At the r2SCAN level, GaHfInMgO₆ in R3 shows a ρ of 7.127 g cm⁻³, an average nearest-neighbour interatomic distance of 2.016 angstrom, a unit-cell edge length a of 5.266 angstrom, a length of lattice vector c of 14.06 angstrom, an average distance d_avg from Ga to the 6 nearest atoms of 2.017 angstrom and an average distance d_avg from In to the 6 nearest atoms of 2.204 angstrom.
At the r2SCAN level, Cu₂Ga₃InO₆ in C2/m shows a ρ of 6.507 g cm⁻³, an average nearest-neighbour interatomic distance of 1.942 angstrom, a unit-cell edge length a of 5.171 angstrom, a b of 8.889 angstrom, a length of lattice vector c of 6.294 angstrom and a β (conventional cell) of 105.2 °.
At the r2SCAN level, Hf₂RhZn in Fm3̄m shows a ρ of 12.39 g cm⁻³, an average nearest-neighbour interatomic distance of 2.838 angstrom, a unit-cell edge length a of 6.554 angstrom and a Hf-site bond length averaged over the 8 nearest neighbours of 2.838 angstrom.
According to r2SCAN, BeGeSb₂ in I4̄2d has a ρ of 5.300 g cm⁻³, an average nearest-neighbour interatomic distance of 2.502 angstrom, a unit-cell edge length a of 5.875 angstrom, a length of lattice vector c of 11.80 angstrom and a Sb-site bond length averaged over the 4 nearest neighbours of 2.552 angstrom.
According to r2SCAN, Ag₂GeHgSe₄ in I4̄ has a ρ of 6.270 g cm⁻³, an average nearest-neighbour interatomic distance of 2.490 angstrom, a unit-cell edge length a of 6.061 angstrom, a length of lattice vector c of 11.60 angstrom and a Se-site bond length averaged over the 4 nearest neighbours of 2.593 angstrom.
According to r2SCAN, C₂CuSbTi₄ in P6̄m2 has a ρ of 5.998 g cm⁻³, an average nearest-neighbour interatomic distance of 2.300 angstrom, a unit-cell edge length a of 3.128 angstrom, a length of lattice vector c of 13.10 angstrom and a Cu-site bond length averaged over the 12 nearest neighbours of 2.916 angstrom.
At the HSE06 level, BaCa₂O₃ in Immm shows a ρ of 4.341 g cm⁻³, an average nearest-neighbour interatomic distance of 2.384 angstrom, a unit-cell edge length a of 3.645 angstrom, a b of 4.660 angstrom, a length of lattice vector c of 11.96 angstrom and a Ca-site bond length averaged over the 5 nearest neighbours of 2.309 angstrom.
According to r2SCAN, Fe₂Nb₃Pd in P4/mmm has a ρ of 9.052 g cm⁻³ and an average distance d_avg from Nb to the 8 nearest atoms of 2.721 angstrom.
According to HSE06, MgS₂Se₂Te₂Zn₅ in C2 has a ρ of 4.701 g cm⁻³, an average nearest-neighbour interatomic distance of 2.468 angstrom, a unit-cell edge length a of 5.822 angstrom, a b of 17.26 angstrom, a length of lattice vector c of 5.823 angstrom and a β (conventional cell) of 90.12 °.
According to r2SCAN, O₇Sc₂SiSn in Cm has a ρ of 4.091 g cm⁻³, an average nearest-neighbour interatomic distance of 1.816 angstrom, a unit-cell edge length a of 6.482 angstrom, a b of 8.741 angstrom, a length of lattice vector c of 5.106 angstrom and a β (conventional cell) of 101.9 °.
According to r2SCAN, Al₂NbV in I4/mmm has a ρ of 5.325 g cm⁻³, an average nearest-neighbour interatomic distance of 2.732 angstrom, a unit-cell edge length a of 3.864 angstrom, a length of lattice vector c of 8.262 angstrom and a Nb-site bond length averaged over the 12 nearest neighbours of 2.796 angstrom.
At the r2SCAN level, GeSc₄Si₃Ti₄ in I4mm shows a ρ of 4.013 g cm⁻³, an average nearest-neighbour interatomic distance of 2.732 angstrom, a unit-cell edge length a of 5.498 angstrom, a length of lattice vector c of 14.46 angstrom, an average distance d_avg from Si to the 9 nearest atoms of 2.767 angstrom and an average distance d_avg from Ge to the 9 nearest atoms of 2.781 angstrom.
At the r2SCAN level, CsIrSe₂ in R3̄m shows a ρ of 7.861 g cm⁻³, an average nearest-neighbour interatomic distance of 2.784 angstrom, a unit-cell edge length a of 3.927 angstrom, a length of lattice vector c of 22.92 angstrom and a Se-site bond length averaged over the 3 nearest neighbours of 2.547 angstrom.
At the r2SCAN level, OSc₂Se in R3̄m shows a ρ of 5.006 g cm⁻³, an average nearest-neighbour interatomic distance of 2.395 angstrom and an average distance d_avg from O to the 6 nearest atoms of 2.287 angstrom.
At the PBEsol level, CO₄Si in P1 shows a ρ of 2.427 g cm⁻³, an average nearest-neighbour interatomic distance of 1.442 angstrom, a unit-cell edge length a of 4.415 angstrom, a b of 6.114 angstrom, a length of lattice vector c of 6.174 angstrom and an average distance d_avg from Si to the 4 nearest atoms of 1.637 angstrom.
At the PBEsol level, MgMoCl6 in R-3 shows a ρ of 3.119 g cm⁻³, an average nearest-neighbour interatomic distance of 2.384 angstrom, a unit-cell edge length a of 6.097 angstrom, a length of lattice vector c of 16.52 angstrom and a Cl-site bond length averaged over the 2 nearest neighbours of 2.436 angstrom.
At the r2SCAN level, GeNiO₃ in R3c (remark: not the ground state) shows a ρ of 6.336 g cm⁻³, an average nearest-neighbour interatomic distance of 1.887 angstrom, a unit-cell edge length a of 4.974 angstrom, a length of lattice vector c of 13.16 angstrom and a Ge-site bond length averaged over the 6 nearest neighbours of 1.925 angstrom.
At the r2SCAN level, RbKNa4H6 in C2/m shows a ρ of 1.729 g cm⁻³, an average nearest-neighbour interatomic distance of 2.395 angstrom, a unit-cell edge length a of 6.059 angstrom, a b of 11.94 angstrom, a length of lattice vector c of 6.059 angstrom and a β (conventional cell) of 102.7 °.
According to r2SCAN, half-Heusler IrSbTi in F4̄3m has a ρ of 10.39 g cm⁻³, an average nearest-neighbour interatomic distance of 2.658 angstrom, a unit-cell edge length a of 6.139 angstrom and a Sb-site bond length averaged over the 4 nearest neighbours of 2.658 angstrom.
At the PBEsol level, Pb2Cd2Se3Te in Pm shows a ρ of 6.007 g cm⁻³, an average nearest-neighbour interatomic distance of 2.721 angstrom, a unit-cell edge length a of 7.731 angstrom, a b of 4.469 angstrom, a length of lattice vector c of 8.031 angstrom and a β (conventional cell) of 90.74 °.
According to r2SCAN, CuPd₃ in P6₃/mmc has a ρ of 11.23 g cm⁻³, an average nearest-neighbour interatomic distance of 2.680 angstrom, a unit-cell edge length a of 5.399 angstrom, a length of lattice vector c of 4.486 angstrom and a Pd-site bond length averaged over the 12 nearest neighbours of 2.717 angstrom.
According to r2SCAN, As₂CaCu₂La in P3̄m1 has a ρ of 6.098 g cm⁻³, an average nearest-neighbour interatomic distance of 2.645 angstrom, a unit-cell edge length a of 4.153 angstrom, a length of lattice vector c of 8.313 angstrom and a Cu-site bond length averaged over the 3 nearest neighbours of 2.401 angstrom.
According to r2SCAN, Cd₂MgSn in P4/mmm has a ρ of 6.758 g cm⁻³, an average nearest-neighbour interatomic distance of 3.139 angstrom, a unit-cell edge length a of 4.439 angstrom, a length of lattice vector c of 4.586 angstrom and a Cd-site bond length averaged over the 12 nearest neighbours of 3.174 angstrom.
At the r2SCAN level, Mo₅Ta₃ in Fmmm shows a ρ of 12.95 g cm⁻³, an average nearest-neighbour interatomic distance of 2.752 angstrom, a unit-cell edge length a of 6.405 angstrom, a b of 8.953 angstrom, a length of lattice vector c of 9.147 angstrom and a Ta-site bond length averaged over the 8 nearest neighbours of 2.772 angstrom.
At the HSE06 level, MgNOY in P4/mmm shows a ρ of 4.732 g cm⁻³, an average nearest-neighbour interatomic distance of 2.249 angstrom, a unit-cell edge length a of 3.343 angstrom, a length of lattice vector c of 4.498 angstrom and an Y-site bond length averaged over the 6 nearest neighbours of 2.325 angstrom.
At the r2SCAN level, lanthanum niobate (LaNbO₄) in I4₁/a shows a ρ of 5.782 g cm⁻³, an average nearest-neighbour interatomic distance of 1.973 angstrom, a unit-cell edge length a of 5.406 angstrom, a length of lattice vector c of 11.62 angstrom and a Nb-site bond length averaged over the 4 nearest neighbours of 1.867 angstrom. In the lab, LaNbO4 (monoclinic, C2/c) shows a density of 5.906 g/cm³ (powder, X-ray density, XRD unit cell).
According to r2SCAN, AlAuCaSr in Amm2 has a ρ of 4.984 g cm⁻³, an average nearest-neighbour interatomic distance of 2.900 angstrom, a unit-cell edge length a of 4.550 angstrom, a b of 4.430 angstrom, a length of lattice vector c of 11.63 angstrom and an Al-site bond length averaged over the 2 nearest neighbours of 2.601 angstrom.
According to r2SCAN, AuCu in Pm-3m has a ρ of 14.92 g cm⁻³, an average nearest-neighbour interatomic distance of 2.661 angstrom, a unit-cell edge length a of 3.072 angstrom and an Au-site bond length averaged over the 8 nearest neighbours of 2.661 angstrom. As measured, AuCu (tetra-auricupride, P4/mmm) has a density of 15.03 g/cm³.
According to r2SCAN, Hf3Ni2Cu in P4/mmm has a ρ of 12.34 g cm⁻³, an average nearest-neighbour interatomic distance of 2.741 angstrom, a unit-cell edge length a of 3.187 angstrom, a length of lattice vector c of 9.492 angstrom and a Ni-site bond length averaged over the 8 nearest neighbours of 2.738 angstrom.
According to r2SCAN, HfMg₂OS₃ in Cm has a ρ of 3.821 g cm⁻³, an average nearest-neighbour interatomic distance of 2.236 angstrom, a unit-cell edge length a of 14.31 angstrom, a b of 3.608 angstrom, a length of lattice vector c of 5.774 angstrom and a β (conventional cell) of 98.54 °.
At the r2SCAN level, Ca2AuAs in Fm-3m shows a ρ of 6.204 g cm⁻³, an average nearest-neighbour interatomic distance of 3.128 angstrom, a unit-cell edge length a of 7.223 angstrom and an As-site bond length averaged over the 8 nearest neighbours of 3.128 angstrom.
According to PBEsol, double perovskite barium indium tantalate has a ρ of 7.808 g cm⁻³, an average nearest-neighbour interatomic distance of 2.191 angstrom, a unit-cell edge length a of 8.276 angstrom and an In-site bond length averaged over the 6 nearest neighbours of 2.152 angstrom. As measured, it has a = 8.281 Å.